formula	space group	system	method	remark	result	expt.
tetragonal Pb2SnS2Te	I4/mmm, no. 139	-	rMS-RPBEl	-	volume 28.7 Å³/atom	-
tetragonal La4PSe3	I4/mmm, no. 139	+2.25% equibiaxial strain in (001), other strain components zero	GGA-PBEsol	-	density of states within about 0.2 eV of the Fermi level 0.527 states/eV per atom; energy relative to the unstrained cell 17.00 meV/atom; mean in-plane stress, positive in tension 4.150 GPa	-
triclinic C5H6N2O4	P-1, no. 2	+3% (010) biaxial strain	rVV10	-	volume 9.7 Å³/atom	unstrained C5H6N2O4 (P-1): volume 9.88 Å³/atom (293 K, diffraction)
orthorhombic UCo2Si2	Fmmm, no. 69	-	HSE	doubtful: the run may have ended in a false, metastable or unconverged electronic or spin state	net moment 0.00 μB/atom	-
CaV2Se4	C2/m	-	r²SCAN	-	volume 22.8 Å³/atom	-
tetragonal Pd3Co3Pt2Ni2	P4mm, no. 99	-	EAM (force field)	-	volume 12.9 Å³/atom	-
cubic Co2GaGe	Fm-3m, no. 225	uniaxial strain ε = +0.75% along [111]	PET-OMat-S (machine-learned potential)	-	energy relative to the unstrained cell 0.287 meV/atom; uniaxial stress, positive in tension 0.978 GPa	-
rhombohedral Ba3NiO4	R-3c, no. 167	+1% (0001) biaxial strain	GGA-PBEsol	-	lattice constant a 7.816 Å; lattice constant c 16.34 Å; density 6.161 g/cm³; mean distance to the nearest neighbour 2.268 Å; shortest distance from O to its first shell of neighbours 1.817 Å; longest distance from O to its first shell of neighbours 2.719 Å	-
orthorhombic TaTiNb5Pd	Immm, no. 71	uniaxial strain ε = +2.4% along [100]	r²SCAN	-	volume 17.4 Å³/atom	-
monoclinic HfVS3Se	Pm, no. 6	-	rVV10	without LO-TO splitting	top optical phonon 328 cm-1	-
double perovskite Sr2CoReO6	-	-	GGA-PBEsol	-	volume 12.0 Å³/atom	volume 12.30 Å³/atom (diffraction)
δ-GaSe	P63mc	+4.5% shear strain between [1-100] and [11-20]	GLLB-SC	doubtful	mean electron mass 0.35 m_e	unstrained GaSe (phase not stated): electron mass 0.5 m_e (in the basal plane, indirect-gap conduction band minimum)
orthorhombic ScRu2BP	Cmcm, no. 63	-	HSE	-	density of states within about 0.2 eV of the Fermi level 0.330 states/eV per atom	-
trigonal Ta2HfS2Se4	P3m1, no. 156	at 1 GPa	EV93	-	density of states within about 0.2 eV of the Fermi level 0.577 states/eV per atom	-
Ta3Mn2Ni	Cmmm	-	MACE-MPA-0 (machine-learned potential)	-	bulk modulus 225 GPa	-
MgZr2N	C2/m	-	r²SCAN	-	lattice constant a 5.644 Å; lattice constant b 3.306 Å; lattice constant c 7.998 Å; density 5.096 g/cm³; mean distance to the nearest neighbour 2.488 Å; β of the conventional cell 105.4 °	-